Simulation summary

Crystal  Symmetry  Case  Theory  Remark  Result  experiment
Sr2PtAuGa12  I4/mmm, #139  -  r2SCAN+SOC  -  average DOS within approximately ±0.4 eV of the Fermi level 0.267 states/eV per atom  -
ordered Si0.5Ge0.4Sn0.1  Imm2, #44  -  GFN1-xTB (tight binding)  -  bulk modulus B0 76 GPa  -
downeyite (SeO2)  -  -  SevenNet-0+D3(BJ) (machine-learned potential)  -  volume per atom 15 Å³ per atom  volume 14.58 Å³/atom (139 K, diffraction)
Ba3FeSn2O9  P-3m1  at 5 GPa  sX-LDA  -  largest single-site spin moment (m_max) 4.436 μB  -
Li14Mn2O9  P-3, #147  biaxially strained by +2% in the (0001) plane  rigid-ion Morse (force field)  -  volume per atom 10 Å³ per atom  -
AgS  C2/c, #15  -  BEEF-vdW  -  average DOS within approximately ±0.4 eV of the Fermi level 0.428 states/eV per atom  -
Pt7Pb  Fm-3m, #225  -  DFT (PBEsol)  doubtful: the average over energy may be far from the value at the Fermi level itself, and can even change the other way  average DOS within approximately ±0.2 eV of the Fermi level 1.143 states/eV per atom  -
VGaO3  P63/mmc, #194  -  v2-sregTM  -  calculated energy gap 0.0 eV  -
SnSi7C2  Cm  -  MACE-MPA-0 (machine-learned potential)  without LO-TO splitting  ω_max(Γ) 613 cm-1  -
ordered MoS1.5Te0.25Se0.25  Pm, #6  -  vdW-DF2  -  me* 0.65 m₀  -
FeRhPd2  P4/mmm, #123  spin-parallel state  DFT (PBEsol)  -  length of lattice vector a 3.773 Å; unit cell dimension c 3.852 Å; density 11.25 g/cc; mean NN distance 2.668 Å  -
1T-PdSe2  -  uniaxially strained by -1% along [1-100]  DFT (PBEsol)  -  average DOS within approximately ±0.2 eV of the Fermi level 0.410 states/eV per atom; mean Fermi velocity ⟨vF⟩ 5.739 10⁵ m/s; total energy per atom referenced to zero strain 0.508 meV/atom; uniaxial stress (+ tensile, − compressive) -0.893 GPa  -
Na2GaH5  P4/mmm  -  N12  doubtful: the cell is unstable against strain in DFT  c11 43.80 GPa; c12 -4.74 GPa; c13 11.56 GPa; c33 80.48 GPa; c44 3.36 GPa  -
ordered In0.5Ga0.5As0.25Sb0.75  R-3m, #166  uniaxially strained by -0.75% along [0001]  r2SCAN-L  -  calculated energy gap 0.0 eV  -
HfV  Pm-3m, #221  UUDD spin arrangement  OFR2  -  magnetization M 0.0 Bohr magnetons per atom  -
Ni3AuSn2  P6/mmm, #191  P6/mmm-ordered, unlike-pair fraction 33%  MACE-MPA-0 (machine-learned potential)  -  volume per atom 17 Å³ per atom  -